When CuPd2Pt (space group Cmmm) is calculated with DFT (PBEsol), the VRH Poisson's ratio is 0.337, the longitudinal acoustic velocity (polycrystalline average) is 4.815 km/s, the isotropic aggregate VS is 2.390 km/s and the Debye temperature derived from elastic moduli is 331.6 K.
We ran DFT (PBEsol) on NbPtGa (space group F-43m) and found that its VRH Poisson's ratio is 0.327, its longitudinal acoustic velocity (polycrystalline average) is 5.037 km/s, its isotropic aggregate VS is 2.554 km/s and its Debye temperature derived from elastic moduli is 325.7 K.
When Al2Sc6O (space group Fm-3m) is calculated with DFT (PBEsol), the VRH Poisson's ratio is 0.240, the longitudinal acoustic velocity (polycrystalline average) is 6.782 km/s, the isotropic aggregate VS is 3.966 km/s and the Debye temperature derived from elastic moduli is 494.3 K.
When Al2ZnCr (space group I-4m2) is calculated with hybrid DFT (HSE06), the VRH Poisson's ratio is 0.211, the longitudinal acoustic velocity (polycrystalline average) is 7.104 km/s, the isotropic aggregate VS is 4.298 km/s and the Debye temperature derived from elastic moduli is 594.9 K.
When TlKGeCl6 (space group F-43m) is calculated with DFT (PBEsol), the VRH Poisson's ratio is 0.280, the longitudinal acoustic velocity (polycrystalline average) is 2.808 km/s, the isotropic aggregate VS is 1.553 km/s and the Debye temperature derived from elastic moduli is 176.1 K.
When ZnBa3O (space group Pm-3m) is calculated with hybrid DFT (HSE06), the VRH Poisson's ratio is 0.349, the longitudinal acoustic velocity (polycrystalline average) is 2.973 km/s, the isotropic aggregate VS is 1.432 km/s and the Debye temperature derived from elastic moduli is 149.4 K.
We ran hybrid DFT (HSE06) on IrW3 (space group Pm-3n) and found that its VRH Poisson's ratio is 0.301, its longitudinal acoustic velocity (polycrystalline average) is 5.277 km/s, its isotropic aggregate VS is 2.816 km/s and its Debye temperature derived from elastic moduli is 376.4 K.
When B2 CuPd is calculated with DFT (PBEsol), the VRH Poisson's ratio is 0.369.
When GaBa2SbO6 (space group Fm-3m) is calculated with hybrid DFT (HSE06), the VRH Poisson's ratio is 0.265, the longitudinal acoustic velocity (polycrystalline average) is 6.220 km/s, the isotropic aggregate VS is 3.518 km/s and the Debye temperature derived from elastic moduli is 495.4 K.
When Mo2RuNi (space group Pmm2) is calculated with DFT (PBEsol), the VRH Poisson's ratio is 0.329, the longitudinal acoustic velocity (polycrystalline average) is 6.307 km/s, the isotropic aggregate VS is 3.182 km/s and the Debye temperature derived from elastic moduli is 445.1 K.
We ran DFT (r2SCAN) on V7Ge (space group Pm-3) and found that its VRH Poisson's ratio is 0.294, its longitudinal acoustic velocity (polycrystalline average) is 6.882 km/s, its isotropic aggregate VS is 3.716 km/s and its Debye temperature derived from elastic moduli is 521.0 K.
We ran DFT (PBEsol) on Ag2AuZr (space group Pmm2) and found that its VRH Poisson's ratio is 0.377, its longitudinal acoustic velocity (polycrystalline average) is 3.876 km/s, its isotropic aggregate VS is 1.724 km/s and its Debye temperature derived from elastic moduli is 221.0 K.
We ran DFT (PBEsol) on SrH2 (space group Fm-3m) and found that its VRH Poisson's ratio is 0.226, its longitudinal acoustic velocity (polycrystalline average) is 4.865 km/s, its isotropic aggregate VS is 2.896 km/s and its Debye temperature derived from elastic moduli is 376.8 K.
We ran DFT (PBEsol) on CsCl-type AlRu and found that its VRH Poisson's ratio is 0.276, its longitudinal acoustic velocity (polycrystalline average) is 6.824 km/s, its isotropic aggregate VS is 3.795 km/s and its Debye temperature derived from elastic moduli is 532.6 K. Experimentally, AlRu (Pm-3m) has a Poisson's ratio of 0.28 (polycrystal, experimental column of Table 8).
When Ta3Pt (space group Pm-3n) is calculated with DFT (PBEsol), the VRH Poisson's ratio is 0.317, the longitudinal acoustic velocity (polycrystalline average) is 4.568 km/s, the isotropic aggregate VS is 2.367 km/s and the Debye temperature derived from elastic moduli is 307.2 K.
When NbPbO3 (space group Pm-3m) is calculated with DFT-LDA, the VRH Poisson's ratio is 0.408.
We ran DFT (PBEsol) on CsTcF6 (space group Fm-3m) and found that its VRH Poisson's ratio is 0.353.
We ran PET-OMAD-S (machine-learned potential) on rock-salt LaAs and found that its VRH Poisson's ratio is 0.398, its longitudinal acoustic velocity (polycrystalline average) is 4.065 km/s, its isotropic aggregate VS is 1.675 km/s and its Debye temperature derived from elastic moduli is 183.9 K.
We ran MEAM (force field) on Fe3Mn (space group Pm-3n) and found that its VRH Poisson's ratio is 0.275, its longitudinal acoustic velocity (polycrystalline average) is 5.762 km/s, its isotropic aggregate VS is 3.208 km/s and its Debye temperature derived from elastic moduli is 462.6 K.
When BaKAs (space group F-43m) is calculated with DFT (PBEsol), the VRH Poisson's ratio is 0.298, the longitudinal acoustic velocity (polycrystalline average) is 3.303 km/s, the isotropic aggregate VS is 1.773 km/s and the Debye temperature derived from elastic moduli is 175.1 K.
We ran DFT (PBEsol) on WTaSi2 (space group Amm2) and found that its VRH Poisson's ratio is 0.313, its longitudinal acoustic velocity (polycrystalline average) is 5.348 km/s, its isotropic aggregate VS is 2.788 km/s and its Debye temperature derived from elastic moduli is 380.3 K.
We ran DFT (PBEsol) on Ta2RuCu (space group Cmmm) and found that its VRH Poisson's ratio is 0.357, its longitudinal acoustic velocity (polycrystalline average) is 4.804 km/s, its isotropic aggregate VS is 2.268 km/s and its Debye temperature derived from elastic moduli is 307.7 K.
We ran DFT (r2SCAN) on ullmannite-type IrSbSe and found that its VRH Poisson's ratio is 0.239, its longitudinal acoustic velocity (polycrystalline average) is 4.943 km/s, its isotropic aggregate VS is 2.894 km/s and its Debye temperature derived from elastic moduli is 351.1 K.
When Ba2LuPO6 (space group Fm-3m) is calculated with DFT (PBEsol), the VRH Poisson's ratio is 0.248, the longitudinal acoustic velocity (polycrystalline average) is 6.321 km/s, the isotropic aggregate VS is 3.656 km/s and the Debye temperature derived from elastic moduli is 521.4 K.